Calculations on tetragonal TiNbRu2 (P4/mmm) with DFT (PBEsol) yield a volume of 15 Å³ per atom.

With DFT (PBEsol), we obtain for hexagonal Ba2Mn2Sb2O (P63/mmc) a volume of 26 Å³ per atom. When Ba2Mn2Sb2O (P63/mmc) is measured, the volume is 27.50 Å³/atom (diffraction).

With DFT (PBEsol), we obtain for orthorhombic TlGaSeTe (Fmmm) (ε_[100] = -1.6%, uniaxial) a volume of 27 Å³ per atom.

With PET-MAD-S 1.6 (machine-learned potential), we obtain for MgSiN2 (R-3m) a volume of 8 Å³ per atom.